Simulation summary

Hf2ZrS6, nanosheet by DFT-PBEsol → calculated energy band gap 1.1 eV
α-silicon nitride by RPBE (remark: doubtful: it includes the strain energy of another functional's geometry) → E_form -0.9 eV per atom; vs lab value: formation enthalpy -828.9 kJ/mol (α)
Cs2Ge2Cl3Br3 (Cm, monoclinic) by DFT-PBEsol → a 7.664 angstrom, b-axis lattice constant 7.647 angstrom, lattice parameter c 10.90 angstrom
C11b tungsten disilicide (001) surface, 7.8 Å slab by optB88-vdW → D(E) averaged from about 0.2 eV below to about 0.2 eV above EF 0.583 states/eV per atom
MgCuAl2 (Cmcm) by DFT-PBEsol → D(E) averaged from about 0.4 eV below to about 0.4 eV above EF 0.272 states/eV per atom
antimony, slab cut parallel to the (0001) plane, thickness ≈ 15 Å, As substituted for the outermost Sb by DFT-PBEsol (remark: doubtful) → workfunction 5.0 eV
lithium niobate (001) surface (C2/c, monoclinic), 19.6 Å slab by LAK → calculated minimum direct energy gap 3.040 eV; vs lab value: bulk LiNbO3 (R3c): smallest direct gap 3.9 eV (single crystal, 298 K, direct transition)
baddeleyite-type TaNO (001) surface, 5.1 Å slab by rSCAN → ionization potential 7.2 eV
ZrSSe (Imma, orthorhombic), Cl replacing Se (Cl_Se), site fraction 1/8 by AM05 (remark: doubtful: it includes the strain energy of another functional's geometry) → energy of substitution -0.9 eV
ordered Ga0.5Al0.5 (100) surface (Aem2, orthorhombic), 4.6 Å slab by DFT-PBE → γ_surf 0.7 J/m2
GeSi2C2Sn (Cm), (010) surface, 5.1 Å film by DFT-r2SCAN → D(E) averaged from about 0.2 eV below to about 0.2 eV above EF 0.341 states/eV per atom
ordered GaTe0.5Se0.5, nanosheet by DFT-PBE → electron affinity (EA) 3.9 eV
Sc2SeTe2, neutral Se-on-Te antisite (6-fold site) in a sheet, 35-atom cell by HSE03 → calculated largest energy gap near the Fermi level 1.252 eV, calculated ε(lowest unoccupied) − ε(highest occupied) 1.252 eV
Hf5CP4 (I4/m, tetragonal) by PET-OMat-S (machine-learned potential) → E_form -1.2 eV per atom
ordered CdI1.5Cl0.5 (R-3m, rhombohedral), neutral Cl on the I site (Cl_I), 24-atom supercell by r2SCAN+D3(BJ) → avg. 1NN radial relaxation around the defect (+ outward, − inward) -0.045 angstrom, maximum atomic displacement in the host lattice 0.128 angstrom
ordered Cd0.8Zn0.2Te (R3m, rhombohedral) by PET-OMAD-S (machine-learned potential) → Voigt–Reuss–Hill shear modulus 15.20 GPa, Hill Young's modulus EH 40.58 GPa, second-order elastic constant C11 63.65 GPa, second-order elastic constant C12 29.32 GPa, second-order elastic constant C13 27.83 GPa, second-order elastic constant C33 72.28 GPa
CaAlAs (P3m1, trigonal), neutral Al vacancy (V_Al), 27-atom supercell by DFT-PBEsol → avg. 1NN radial relaxation around the defect (+ outward, − inward) -0.202 angstrom, maximum atomic displacement in the host lattice 0.689 angstrom
Ru2PtNi (010) surface (C2/m, monoclinic), 4.0 Å slab by r2SCAN+rVV10 → D(E) averaged from about 0.2 eV below to about 0.2 eV above EF 2.015 states/eV per atom
ordered Sn0.5Si0.5O2 (P321, trigonal) by DFT-r2SCAN → electron band mass 0.53 m_e
FeCo (Pm-3m, cubic) by PW91 → net magnetic moment μ 2.2 μB/atom; vs lab value: saturation moment per atom 2.5 μB (ordered CsCl type, 298 K, atomically ordered, approximate value)
gallium phosphide by PET-MAD-S 1.6+D3(BJ) (machine-learned potential) → cell volume per atom 20 Å^3/atom; vs lab value: volume 20.24 Å³/atom (diffraction)
α-diniobium carbide (100) surface (Pnma, orthorhombic), 16.3 Å slab by DFT-PBEsol → D(E) averaged from about 0.2 eV below to about 0.2 eV above EF 0.570 states/eV per atom
KCaCO3F, (11-20) film, about 8 Å thick by DFT-HSE06 → ionization potential 7.0 eV
cadmium, slab cut parallel to the (111) plane, thickness ≈ 13 Å, Sb substituted for the outermost Cd by DFT-PBEsol (remark: doubtful) → workfunction 4.4 eV
molybdenum diselenide, nanosheet by DFT-PBE → electron affinity (EA) 3.9 eV
ordered Sc0.5Al0.5N (11-20) surface (P-6m2, hexagonal), 5.2 Å slab by DFT-HSE06 → calculated energy band gap 2.0 eV
ordered Ga0.25Al0.75N (Pm, monoclinic), Si replacing Al (Si_Al) (site 1 of 3), site fraction 1/12 by r2SCAN+D4 (remark: doubtful: it includes the strain energy of another functional's geometry) → energy of substitution 3.4 eV
MgCoF4 (Cmmm, orthorhombic) by DFT-PBEsol (remark: without LO-TO splitting) → ω_max(Γ) 501 cm⁻¹
ordered Sn0.125Si0.375Ge0.5 (P3m1, trigonal), P replacing Ge (P_Ge) (site 2 of 4), site fraction 1/16 by DFT-PBE (remark: doubtful: it includes the strain energy of another functional's geometry) → energy of substitution -0.1 eV
Si5C3 (P-43m, cubic) by Tersoff (force field) → cell volume per atom 12 Å^3/atom
MnP-type nickel monosilicide (001) surface (Pnma, orthorhombic), 11.0 Å slab by DFT-PBEsol → workfunction 4.5 eV; vs lab value: NiSi (Pnma): work function 4.7 eV
potassium, slab cut parallel to the (001) plane, thickness ≈ 8 Å, Pb substituted for the outermost K by rSCAN (remark: doubtful) → D(E) averaged from about 0.2 eV below to about 0.2 eV above EF 1.203 states/eV per atom